First-principles data

Measurements on Sb2O5 (C2/c) find a volume of 11.37 Å³/atom (diffraction). With r2SCAN, we obtain for Sb2O5 (C2/c, #15) a V/N of 11 A^3/atom.
Measurements on GaN (P63mc) find a volume of 11.52 Å³/atom (diffraction). With RPBE, we obtain for wurtzite GaN a V/N of 12 A^3/atom.
When MnTe2 (Pa-3) is measured, the volume is 27.89 Å³/atom (diffraction). With revTPSS, we obtain for pyrite-type MnTe2 a V/N of 23 A^3/atom.
Calculations on FeSi-type RuGe with r2SCANh yield a V/N of 14 A^3/atom.
Experiment gives HfRh3 (Pm-3m) a volume of 14.96 Å³/atom (diffraction). With vdW-DF-cx, we obtain for HfRh3 (Pm-3m) a V/N of 15 A^3/atom.
As measured, Bi12TiO20 (I23) has a volume of 16.09 Å³/atom (293 K, diffraction). Calculations on Bi12TiO20 (I23, #197) with SCAN yield a V/N of 16 A^3/atom.
In the lab, V6O13 (C2/m) shows a volume of 11.49 Å³/atom (diffraction). Calculations on V6O13 (C2/m) with vdW-DF-cx yield a V/N of 11 A^3/atom.
Measurements on LaRh2 (Fd-3m) find a volume of 18.49 Å³/atom (diffraction). With HSE06+D3, we obtain for C15 LaRh2 (Fd-3m, #227) a V/N of 18 A^3/atom.
As measured, PrNi (Cmcm) has a volume of 22.06 Å³/atom (diffraction). Calculations on CrB-type PrNi with LDA yield a V/N of 21 A^3/atom.
As measured, HfSi (Pnma) has a volume of 16.97 Å³/atom (diffraction). Calculations on FeB-type HfSi with RPBE yield a V/N of 17 A^3/atom.
In experiments on CsMnBr3 (P63/mmc), the volume is 32.76 Å³/atom (diffraction). Calculations on CsMnBr3 (P63/mmc, #194) with HSE06 yield a V/N of 35 A^3/atom.
In experiments on CaNb2O6 (Pbcn), the volume is 12.41 Å³/atom (diffraction). With PBEsol, we obtain for CaNb2O6 (Pbcn) a V/N of 12 A^3/atom.
In the lab, Mn3B4 (Immm) shows a volume of 8.24 Å³/atom (diffraction). With r2SCAN0, we obtain for Mn3B4 (Immm, #71) a V/N of 10 A^3/atom.
Experimentally, TiAu2 (I4/mmm) has a volume of 16.74 Å³/atom (diffraction). With PET-OMat (a learned potential that was trained on PBE), at its own relaxed structure and not DFT's, we obtain for TiAu2 (I4/mmm, #139) a V/N of 17 A^3/atom.
Experiment gives AgI (F-43m) a volume of 34.31 Å³/atom (diffraction). Calculations on gamma-AgI with HSE06+D3 yield a V/N of 34 A^3/atom.
Experimentally, CoTa2O6 (P42/mnm) has a volume of 11.43 Å³/atom (diffraction). Calculations on trirutile CoTa2O6 with r2SCAN+U yield a V/N of 11 A^3/atom.
Calculations on WCl4 (C2/m) with HSE06+D3 yield a V/N of 23 A^3/atom.
In experiments on CsB3O5 (P212121), the volume is 13.35 Å³/atom (diffraction). With revPBE+D3, we obtain for CsB3O5 (P212121, #19) a V/N of 14 A^3/atom.
Experimentally, HoB2 (P6/mmm) has a volume of 11.85 Å³/atom (diffraction). With r2SCAN, we obtain for AlB2-type HoB2 a V/N of 12 A^3/atom.
Measurements on FeAl2O4 (Fd-3m) find a volume of 9.69 Å³/atom (diffraction). With r2SCANh, we obtain for FeAl2O4 (Fd-3m) a V/N of 10 A^3/atom.
With r2SCAN, we obtain for BaMn2Sb2 (I4/mmm) a V/N of 28 A^3/atom.
In experiments on Mn4Nb2O9 (P-3c1), the volume is 10.96 Å³/atom (diffraction). Calculations on Mn4Nb2O9 (P-3c1, #165) with revPBE yield a V/N of 12 A^3/atom.
Experimentally, RbTiO(PO4) (Pna21) has a volume of 13.91 Å³/atom (293 K, diffraction). With RPBE, we obtain for RTP (RbTiO(PO4)) a V/N of 15 A^3/atom.
Measurements on Bi2I4O13 (P212121) find a volume of 15.62 Å³/atom (163 K, diffraction). Calculations on Bi2I4O13 (P212121, #19) with HSEsol yield a V/N of 15 A^3/atom.